Calculated properties

| Formula | Symmetry | System | Method | Remark | Result | experiment |
|---|---|---|---|---|---|---|
| NbRe₃ | P4/mmm | - | DFT (PBEsol) | - | formation energy 0.0 eV/atom | - |
| fcc Ir | - | - | CHGNet 0.3.0 (machine-learned potential) | - | bulk modulus 351 GPa | bulk modulus 360 GPa (fcc, 300 K, MgO pressure medium, to 35 GPa, XRD compression) |
| Fe₂Co₃Ni | Cm | +2.25% (100) biaxial strain, out-of-plane dimension fixed | DFT (PBE) | - | mean distance to the nearest neighbour 2.423 Å; shortest distance from Ni to its first shell of neighbours 2.475 Å; longest distance from Ni to its first shell of neighbours 2.880 Å | - |
| Sn₂CGe | P-4m2 | - | DFT-LDA | - | lowest optical phonon at the zone centre (negative if imaginary) 81.68 cm⁻¹ | - |
| KSc₂TaO₆ | P4mm | - | MACE-MPA-0 (machine-learned potential) | - | formation energy -3.0 eV/atom | - |
| TiPtSiGe | Pmc2₁ | biaxially strained by +1.5% in the (001) plane | r2SCAN meta-GGA | - | lattice constant a 3.429 Å; lattice constant b 6.573 Å; lattice constant c 5.791 Å; density 8.746 g/cm³; mean distance to the nearest neighbour 2.502 Å; shortest distance from Pt to its first shell of neighbours 2.418 Å | - |
| CdZn3SSe3 | R3m | -2% uniaxial strain along [1-100] | PBE0@PBE | - | calculated band gap 2.8 eV | - |
| KLiTa2O6 | R3m | - | DFT (PBE) | - | density 6.481 g/cm³; mean distance to the nearest neighbour 2.024 Å; lattice constant a 5.634 Å; lattice constant c 14.09 Å; mean distance from the K site to its 6 nearest neighbours 2.791 Å | - |
| 2H-WSSe | P63mc | +3% shear strain between [1-100] and [11-20] | GFN1-xTB (tight binding) | without LO-TO splitting | highest zone-center phonon 420 cm-1 | WSSe (P3m1): highest zone-centre phonon 422 cm⁻¹ (film, 1 layer, 10 K, Raman) |
| GaAl5As6 | Pmm2 | -1% uniaxial strain along [010] | PBE0@PBE | - | calculated band gap 2.7 eV | - |
| ErMnIn3 | P4/mmm | - | DFT (PBE) | - | lattice constant a 6.937 Å; lattice constant c 7.012 Å | - |
| Sc₃YGaN₅ | Cm | - | DFT (PBEsol) | - | hole mass (harmonic mean over directions) 0.472 m_e | - |
| Pb2HfTiO6 | P4/mmm | - | DFT (PBEsol) | - | calculated smallest direct gap 1.645 eV | - |
| Al₂AsSb | P3m1 | - | revPBE | - | elastic constant C33 117.1 GPa; elastic constant C44 26.54 GPa; Poisson's ratio (Hill average) 0.251; Vickers hardness (empirical estimate) 4.855 GPa; longitudinal speed of sound in a polycrystal 5.026 km/s; transverse speed of sound in a polycrystal 2.900 km/s | - |
| Hf₂TiNbN₄ | Pmn2₁ | biaxially strained by -2% in the (001) plane | rSCAN | - | density of states within about 0.4 eV of the Fermi level 0.325 states/eV per atom; energy relative to the unstrained cell 18.70 meV/atom; mean in-plane stress, positive in tension -13.97 GPa | - |
| rutile-type NiF₂ | - | - | MACE-MPA-0 (machine-learned potential) | - | lowest optical phonon at the zone centre (negative if imaginary) 26.25 cm⁻¹ | - |